PET-OMat-S (machine-learned potential) predicts that 4H-Ag has a cell volume per atom of 17.8 A^3/atom. Measurements on Ag (P63/mmc) find a volume of 18.04 Å³/atom (diffraction).
PET-OMAD-S (machine-learned potential) predicts that SnPbTe2 in R-3m has a cell volume per atom of 32.2 A^3/atom.